Formula & Symmetry & Case & Method & Remark & Result & experimental value \\
\hline
Sr2MoReO6 & Fm-3m & - & DFT-PBEsol & - & formation energy -2.31 eV per atom & - \\
SnMoTe4 & P3m1 & - & rSCAN & - & density of states N(E) averaged over approximately E$_{F}$ ± 0.2 eV 0.555 states/eV per atom & - \\
IrO2 & Pa-3 & - & vdW-DF-C09 & - & V/N 9.6 Å3/atom & IrO2 (P42/mnm): volume 10.68 Å³/atom (diffraction) \\
HfSiC$_{2}$ & P3m1, #156 & in the unit cell of TiSiC$_{2}$ & WC & - & m$_{e}$* 0.56 m_e & - \\
BIn2N3 & P3m1 & - & GW (G0W0@PBEsol) & - & calculated direct band gap 0.890 eV & - \\
Li2HgGeO4 & C2221 & +3% uniaxial strain along [010] & HSE06@PBE & - & calculated energy band gap 2.94 eV & - \\
4H-carborundum & - & ε$_{biax}$ = +1.6% in the (11$\bar{2}$0) plane, all other strains zero & DFT-PBE & - & directional harmonic mean hole mass ⟨1/m$_{h}$*⟩⁻¹ 0.704 m_e & unstrained SiC (4H, P63mc): hole mass 1 m_e (density-of-states) \\
ordered GaSe$_{0.5}$S$_{0.5}$ & R3m, #160 & - & PBE+D3(BJ) & - & average distance from each atom to its closest neighbor 2.409 Å; cell length a 3.681 Å; ⟨d⟩ from the Ga site to its 4 NNs 2.419 Å & - \\
ordered Sn$_{0.5}$Ge$_{0.25}$Si$_{0.25}$O$_{2}$ & I$\bar{4}$, #82 & - & MACE-MPA-0 (machine-learned potential) & - & formation energy -1.94 eV per atom & - \\
W2CoNi & Pmmm & +1.5% biaxial strain in the (001) plane & SevenNet-0 (machine-learned potential) & - & total energy per atom referenced to zero strain 6.124 meV/atom; ⟨σ$_{∥}$⟩ (tension positive) 5.101 GPa & - \\
TiWO$_{5}$ & Pmn2$_{1}$, #31 & - & DFT (r2SCAN) & - & formation energy -2.65 eV per atom & - \\
HfMn$_{3}$Fe$_{3}$Ge$_{6}$ & P2, #3 & - & DFT-PBEsol & - & V/N 13.2 Å3/atom & - \\
ordered Cd$_{0.5}$Hg$_{0.25}$Zn$_{0.25}$S & P3m1, #156 & +1.6% isotropic strain within the (0001) plane & DFT (r2SCAN) & - & directional harmonic mean hole mass ⟨1/m$_{h}$*⟩⁻¹ 0.335 m_e; total energy per atom referenced to zero strain 3.366 meV/atom; ⟨σ$_{∥}$⟩ (tension positive) 1.493 GPa & - \\
KAlHf$_{2}$S$_{5}$O & Amm2, #38 & - & mBJ & - & calculated direct band gap 2.088 eV & - \\
Li$_{4}$GeCO$_{6}$ & C2, #5 & 16 GPa & hybrid DFT (HSE06) & - & calculated direct band gap 6.811 eV & - \\
wurtzite indium monophosphide & - & - & PBE+D4 & - & directional harmonic mean hole mass ⟨1/m$_{h}$*⟩⁻¹ 0.139 m_e; isotropic shear modulus μ (Hill approximation) 30.79 GPa; VRH-averaged elastic modulus E 79.77 GPa; stiffness matrix element C11 109.4 GPa; stiffness matrix element C12 48.10 GPa & InP (F-43m): shear modulus 34.3 GPa (isotropic average of measured elastic constants); InP (P63mc): hole mass 0.81 m_e (nanostructure, along c, magneto-photoluminescence up to 29 T); InP (zincblende, F-43m): Young's modulus 93.8 GPa (isotropic polycrystal average) \\
ordered CdS$_{0.75}$Te$_{0.25}$ & P3m1, #156 & -2.4% isotropic strain within the (0001) plane & DFT-PBEsol & - & V/N 26.2 Å3/atom & - \\
Pd4Co2Si3 & Amm2 & no spin & DFT-PBEsol & - & density of states N(E) averaged over approximately E$_{F}$ ± 0.2 eV 0.664 states/eV per atom; energy difference ΔE relative to the calculation started from ferromagnetic (FM) order 6.46 meV per Co atom & - \\
AgCrSeTe & R3m, #160 & -1.5% isotropic strain within the (0001) plane & DFT-PBEsol & - & max. atomic spin moment m$_{s}$ 2.927 μ_B; total energy per atom referenced to zero strain 2.934 meV/atom; ⟨σ$_{∥}$⟩ (tension positive) -1.363 GPa & - \\
Li$_{2}$AgF$_{4}$ & Cmmm, #65 & - & SevenNet-0 (machine-learned potential) & - & V/N 12.9 Å3/atom & - \\
trizinc diphosphide (Zn$_{3}$P$_{2}$) & Pn$\bar{3}$m, #224 & 4 GPa & DFT-PBE & - & density of states N(E) averaged over approximately E$_{F}$ ± 0.2 eV 0.121 states/eV per atom & - \\
Gd$_{4}$Co$_{3}$Ga$_{16}$ & P4/mmm, #123 & - & PBE+U & - & formation energy -0.49 eV per atom & - \\
TaNb3As2P2 & Pmm2 & - & AM05 & - & V/N 16.4 Å3/atom & - \\
GePdO$_{2}$ & P4/mmm, #123 & - & DFT-PBEsol & - & bulk elastic modulus 144 GPa & - \\
Cu$_{5}$Ge$_{2}$ & R$\bar{3}$m, #166 & - & MACE-MPA-0 (machine-learned potential) & - & V/N 14.0 Å3/atom & - \\
strontium dibromide (SrBr$_{2}$) & Fm$\bar{3}$m, #225 & in the unit cell of SrCl$_{2}$ & HSE06@PBE & - & calculated direct band gap 5.427 eV & - \\
zinc tin trioxide (ZnSnO$_{3}$) & R32, #155 & - & DFT-PBEsol & - & Debye temperature (elastic) 430.1 K & - \\
wurtzite aluminium nitride & - & ε$_{biax}$ = +1.6% in the (10$\bar{1}$0) plane, all other strains zero & DFT-PBEsol & - & ε$_{s}$ 9.0 & unstrained AlN (wurtzite, P63mc): static permittivity 9.14 (average) \\
ordered Ga$_{0.5}$In$_{0.5}$N & R$\bar{3}$m, #166 & -3.6% isotropic strain within the (0001) plane & r²SCAN+rVV10 & - & calculated energy band gap 1.27 eV & Ga0.5In0.5N (alloy, wurtzite, P63mc): band gap 1.75 eV (film, 295 K, optical absorption) \\
SnC$_{7}$ & P$\bar{4}$3m, #215 & - & GFN1-xTB (tight binding) & - & stiffness matrix element C44 232.8 GPa; Hill-averaged Poisson ratio 0.280; empirical Vickers hardness estimate 27.84 GPa; longitudinal sound speed in the polycrystalline material 10.37 km s⁻¹; transverse acoustic velocity v$_{T}$ in polycrystalline form 5.733 km s⁻¹; Debye temperature (elastic) 971.3 K & - \\
BaCdSnH$_{2}$ & P3m1, #156 & - & MACE-MPA-0 (machine-learned potential) & without LO-TO splitting & maximum zone-center phonon frequency (no LO-TO splitting) 1193 1/cm & - \\
Hf$_{4}$O$_{7}$Te & Pmm2, #25 & - & MACE-MPA-0 (machine-learned potential) & - & minimum optical phonon frequency ω$_{min}$ at the Γ point (imaginary modes negative) -105.6 1/cm & - \\